Simulation summary

- AuAlO2 (space group Pna21): HSE06 calculated band gap Eg 3.0 eV
- trigonal AlSiCN (space group P3m1), at 4 GPa: PBEsol+D3 calculated band gap Eg 3.4 eV
- Sr2MgSb2 (space group Cmc21), -2.4% uniaxial strain along [001]: HSE06 calculated band gap Eg 1.3 eV
- In3AlN3Sb (space group P3m1), on the lattice of In3AlN3As: HSE06 calculated band gap Eg 0.0 eV
- monoclinic Ge4I3Br5 (space group Cm): HSE06 calculated band gap Eg 2.7 eV
- triclinic Cu2ZnAu6 (space group P-1): LDA calculated band gap Eg 0.0 eV
- monoclinic Sb2S3 (space group P2_1/c): HISS+SOC calculated band gap Eg 2.5 eV [expt.: Sb2S3 (orthorhombic stibnite, Pnma): band gap = 1.7 eV (single crystal, optical absorption)]
- trigonal Nb6CN5 (space group P-31m): SCAN+rVV10 calculated band gap Eg 0.0 eV
- trigonal Zn5Hg2MgTe8 (space group P3m1): M06-2X calculated band gap Eg 3.7 eV
- monoclinic In2SSe2 (space group Cm): DD-RSH-CAM calculated band gap Eg 1.5 eV
- orthorhombic ZrSSe (space group Pmn2_1), on the lattice of TiSSe: r2SCAN+rVV10 calculated band gap Eg 0.0 eV [expt.: ZrSSe (P-3m1): band gap = 1.46 eV (single crystal, n-type, approximate)]
- orthorhombic Zn2CdMg2O5 (space group Imm2): PBEsol calculated band gap Eg 1.0 eV
- cubic InAgCuCa (space group F-43m): optB86b-vdW calculated band gap Eg 0.0 eV
- MgAl2Se4 (space group R-3m): HSE06+D3(BJ) calculated band gap Eg 2.2 eV
- cubic In4CaSrO8 (space group F-43m): BLYP calculated band gap Eg 2.1 eV
- rhombohedral ZnRh2Ba2 (space group R-3m), -1.6% biaxial strain in the (0001) plane: HSE06 calculated band gap Eg 0.0 eV